First-principles data

Within MACE-MPA-0 (machine-learned potential), NaAlTe₂ (space group P-3m1) is found to have a volume per atom of 27 Å³/atom.
MoIrCo₂ (space group Ama2) was studied in SevenNet-0 (machine-learned potential), where its bulk modulus equals 254 GPa.
A two-dimensional crystal of Ga₂TeSe (two layers, turned 180°, Se over a hollow) was studied in DFT-LDA (remark: doubtful), where its valence band maximum below the vacuum level equals 5.0 eV.
Within PET-OMAD-S (machine-learned potential), Y₃ZrIr₄ (space group P4/mmm) is found to have an elastic stiffness coefficient c44 of 60.23 GPa, a highest Gamma-point phonon wavenumber of the calculated cell of 228.6 cm-1, a νH of 0.358, a speed of sound (longitudinal, polycrystalline) of 4.073 km/s, a shear sound speed (polycrystalline) of 1.915 km/s and a Debye temperature ΘD from the average sound velocity of 241.0 K.
Nb₂WAl (space group P4/mmm) was studied in r2SCAN meta-GGA, where its volume per atom equals 17 Å³/atom.
CdSbP (space group R3m) was studied in GGA-PBEsol, where its density equals 6.466 g cm⁻³, its mean nearest-neighbor separation equals 2.731 Å, its a equals 3.756 Å, its c equals 16.72 Å and its average nearest-neighbor distance around Cd (CN = 3) equals 2.811 Å.
TaNbSe₂S₂ (space group Cm) (1 + 1 superlattice) was studied in PBEsol+DMFT, where its calculated band-gap energy equals 0.0 eV.
Within PET-OMat-S (machine-learned potential), CsNaZn2AsP (space group P4mm) (1 + 1 superlattice) is found to have an elastic stiffness coefficient c44 of 12.40 GPa, a highest Gamma-point phonon wavenumber of the calculated cell of 269.8 cm-1, a νH of 0.223, a speed of sound (longitudinal, polycrystalline) of 3.308 km/s, a shear sound speed (polycrystalline) of 1.975 km/s and a Debye temperature ΘD from the average sound velocity of 218.9 K.
Within r2SCAN meta-GGA, UAsSe (space group P4/nmm) is found to have a net magnetic moment μ of 0.9 μ_B/atom. Experimentally, it has a saturation moment per atom of 0.43 μB (4.2 K, spontaneous moment from easy-axis magnetisation).
HfSb₂ (space group P4/nmm) was studied in HSE06 hybrid DFT, where its calculated band-gap energy equals 0.0 eV.
MgTe (space group Fm-3m) was studied in HSE06 hybrid DFT, where its calculated band-gap energy equals 1.0 eV. In experiments on MgTe (phase not stated), the band gap is 3.6 eV.
Within HSE06 hybrid DFT, Cd₂SeS (space group P3m1) (2 + 2 superlattice) is found to have a density of 5.116 g cm⁻³, a mean nearest-neighbor separation of 2.588 Å, an a of 4.259 Å, a c of 13.88 Å, an average nearest-neighbor distance around Se (CN = 4) of 2.642 Å and an average nearest-neighbor distance around S (CN = 4) of 2.572 Å.
Ni3Li (space group Pm-3m) was studied in DFT-LDA (remark: doubtful), where its volume per atom equals 10 Å³/atom.
Within mBEEF, HfZr₃Ti₃In (space group P3m1) (2 + 2 superlattice) is found to have a density of states N(E) averaged over approximately EF ± 0.4 eV of 1.090 states/eV per atom.
Co₄Ag₂AlSn (space group P4/mmm) (1 + 1 superlattice) was studied in HSE06 hybrid DFT, where its density of states N(E) averaged over approximately EF ± 0.4 eV equals 0.335 states/eV per atom, its electron spin polarization in an energy window around EF equals -30.83 % and its largest single-site spin moment (m_max) equals 1.846 μB.
LaZrMn₄ (space group F-43m) (1 + 1 superlattice) was studied in PET-OMat-S (machine-learned potential), where its Debye temperature ΘD from the average sound velocity equals 225.9 K.
Pd₃Cu₂ (space group R-3m) was studied in HSE06 hybrid DFT, where its calculated band-gap energy equals 0.0 eV.
HgInGaS₄ (space group P2) (2 + 2 superlattice) was studied in PET-OMat-S (machine-learned potential), where its volume per atom equals 25 Å³/atom.
cubic perovskite BaNbO₃ (space group Pm-3m) was studied in HSE06 hybrid DFT (remark: doubtful: it includes the strain energy of another functional's geometry), where its formation enthalpy equals -3.0 eV atom⁻¹.
hexagonal PdTe was studied in SCAN, where its density of states N(E) averaged over approximately EF ± 0.4 eV equals 0.489 states/eV per atom.
NaSrHgBi (space group F-43m) was studied in WC, where its formation enthalpy equals -0.6 eV atom⁻¹.
Within HSE06 hybrid DFT, Cu₂AuGaSe₄ (space group I-42m) (remark: doubtful: it includes the strain energy of another functional's geometry) is found to have a formation enthalpy of -0.3 eV atom⁻¹.
ZrCd₆ (space group Fm-3m) was studied in r2SCAN meta-GGA, where its density of states N(E) averaged over approximately EF ± 0.4 eV equals 0.755 states/eV per atom.
Within DFT-LDA, Li₂Se₂AsPS₂ (space group Pm) (1 + 1 superlattice) is found to have a volume per atom of 18 Å³/atom.
CoPt₂NiAl₄ (space group Pmmm) was studied in HSE06 hybrid DFT (remark: doubtful: it includes the strain energy of another functional's geometry), where its formation enthalpy equals -0.9 eV atom⁻¹.
Mn₆O (space group P-31m) was studied in r2SCAN meta-GGA, where its density of states N(E) averaged over approximately EF ± 0.4 eV equals 1.049 states/eV per atom.
Within GGA-PBEsol, A15 V3Pt (space group Pm-3n) is found to have a density of states N(E) averaged over approximately EF ± 0.4 eV of 1.226 states/eV per atom.
NbMoN (space group P4/nmm) was studied in rev-vdW-DF2, where its density of states N(E) averaged over approximately EF ± 0.4 eV equals 0.324 states/eV per atom.
Within r2SCAN meta-GGA, Hf2ZrTiC2Si2 (space group P1) (2 + 2 superlattice) is found to have a density of states N(E) averaged over approximately EF ± 0.4 eV of 0.345 states/eV per atom.
Ge2BiAsSe2 (space group Cm) (1 + 1 superlattice) was studied in HSE06+D3(BJ) (remark: doubtful: it includes the strain energy of another functional's geometry), where its formation enthalpy equals -0.1 eV atom⁻¹.
Ti₂Ni₂SiGe (space group P2₁/m) (2 + 2 superlattice) was studied in PET-OMat-S (machine-learned potential), where its bulk modulus equals 160 GPa.
Within r2SCAN meta-GGA, CsNiS₂ (space group R-3m) is found to have a volume per atom of 22 Å³/atom.